monoclinic Tl2Au2SnS4 in P2/c
functional: r2SCAN+rVV10
net magnetic moment: 0.0 μB/atom

rhombohedral TlLuSe2 in R-3m
functional: HSEsol
net magnetic moment: 0.0 μB/atom

monoclinic Na8V15O27 in Cm
functional: r2SCAN+U
volume: 11 Å³/atom

CrNiSi in Cmcm
functional: DFT-r2SCAN
volume: 12 Å³/atom

KMnO2 in Pmc21
functional: r2SCAN+U+rVV10
density: 4.02 g/cm³

LiCu2Ge in Fm-3m
functional: derived from the RPA on formation and cohesion (on PBEsol's orbitals)
formation energy per Li atom by the RPA: -0.80 eV

Li3FeSe2I2 in P-4m2
functional: r2SCAN+rVV10
formation energy: -1.0 eV/atom

hexagonal KVWCl6 in P-6
functional: r2SCAN+U+rVV10
net magnetic moment: 0.0 μB/atom

orthorhombic KTcO(PO4) in Fdd2
functional: DFT-r2SCAN
volume: 15 Å³/atom

trigonal Ga3O4F in P-3
functional: r2SCAN+rVV10
formation energy: -2.3 eV/atom

LaNi2In2 in I4/mmm
functional: DFT-r2SCAN
formation energy: -0.3 eV/atom

orthorhombic GdScO3
functional: DFT-r2SCAN
volume: 13 Å³/atom
observed: volume 12.47 Å³/atom (diffraction)